Q: What does PET-MAD-S 1.6 (machine-learned potential) give for Ge4Sn [Imm2]?
A: The Hill-averaged shear modulus GH is 31.99 GPa, the VRH Young's modulus is 80.34 GPa, the highest zone-center phonon frequency of the computed cell is 273.6 cm⁻¹, the ν_VRH is 0.256, the theoretical Vickers hardness (Hv, empirical model) is 4.830 GPa and the polycrystalline longitudinal sound velocity is 4.264 km/s.

Q: What does LDA give for the (100) facet of RuCoAl₂ [P2₁] (9.3 Å film)?
A: The mean nearest-neighbour (NN) spacing is 2.377 Å, the film thickness measured between the outermost atomic centers is 8.217 Å and the shortest interatomic contact is 2.359 Å.

Q: What does GGA-PBE give for the (112̄0) facet of Ti₃HfCN₃ [R3m] (7.7 Å film)?
A: The surface energy per unit area is 2.77 J/m2.

Task: estimate the PET-MAD-S 1.6 (machine-learned potential) result for the (111) facet of L12 HfIr₃ (9.1 Å film).
Answer: surface energy per unit area 2.70 J/m2

Task: estimate the MACE-MPA-0 (machine-learned potential) result for neutral Ga on the As site (Ga_As) (next to 2 Ga and 2 In) in ordered In₀.₂₅Ga₀.₇₅As [P4̄m2] (32-atom cell, from the pure elements).
Answer: ΔEf 1.09 eV

In the lab, bulk MgSiO3 (enstatite, Pbca) shows a band gap of 8.8 eV (300 K, normal-incidence specular reflectance).
Task: estimate the GGA-PBEsol result for the (100) facet of MgSiO₃ [C2/m] (10.3 Å film).
Answer: theoretical min. direct gap 3.198 eV

Q: What does LAK give for ordered Ta₀.₂₅Nb₀.₇₅O₂ [Pmmm] (remark: doubtful: it includes the strain energy of another functional's geometry)?
A: The ΔEf is -2.74 eV/atom.

Task: estimate the GGA-PBE result for the (100) facet of anti-rutile Ti₂N (9.9 Å film).
Answer: surface energy per unit area 2.78 J/m2

Experiment gives H2CdO2 (P-3m1) a band gap of 4.45 eV (nanostructure, 40 nm, optical absorption).
Task: estimate the HSE06@PBE result for a 2D slab of brucite-type H₂CdO₂ (4 layers).
Answer: theoretical band gap 3.45 eV

Task: estimate the rVV10 result for a 2D slab of 2H-SnS₂ (1 layer).
Answer: mean nearest-neighbour (NN) spacing 2.619 Å, thickness d from the bottommost to the topmost atom 2.988 Å and lattice parameter a 3.725 Å

Q: What does PBE+D3(BJ) give for Cu2SeTe [Pmm2]?
A: The density of states within about 0.4 eV of the Fermi energy is 0.434 states/eV per atom.

Q: What does LAK give for a 2D slab of ordered InSe₀.₅S₀.₅ [C2/m] (1 layer)?
A: The ionization potential (IP) is 5.85 eV.